Benchmark for orthorhombic perovskite TbScO3

Lattice thermal conductivity at 300 K
- calculated, DFT (r2SCAN): 3.7 W/(m K)
- experiment: 2.9 W/(m K) (thermal conductivity, 350 K, 3-omega)

Volume
- calculated, r2SCAN+D3: 12.2 Å³/atom
- calculated, r2SCAN+rVV10: 12.21 Å³/atom
- calculated, DFT (PBEsol): 12.12 Å³/atom
- calculated, BEEF-vdW: 12.68 Å³/atom
- calculated, optB86b-vdW: 12.3 Å³/atom
- calculated, DFT (LDA): 11.78 Å³/atom
- calculated, hybrid DFT (HSE06): 12.29 Å³/atom
- calculated, revPBE: 12.83 Å³/atom
- calculated, PBE0: 12.29 Å³/atom
- calculated, AM05: 12.16 Å³/atom
- calculated, DFT (PBE): 12.58 Å³/atom
- calculated, optB88-vdW: 12.42 Å³/atom
- calculated, HSEsol: 12 Å³/atom
- calculated, DFT (r2SCAN): 12.31 Å³/atom
- experiment: 12.39 Å³/atom (diffraction)

Electronic dielectric constant
- calculated, hybrid DFT (HSE06): 4.12
- calculated, DFT (r2SCAN): 4.39
- calculated, r2SCAN shifted to the HSE06 gap: 4.01
- experiment: 4.2 (single crystal, oscillator fit of polarized infrared reflectivity)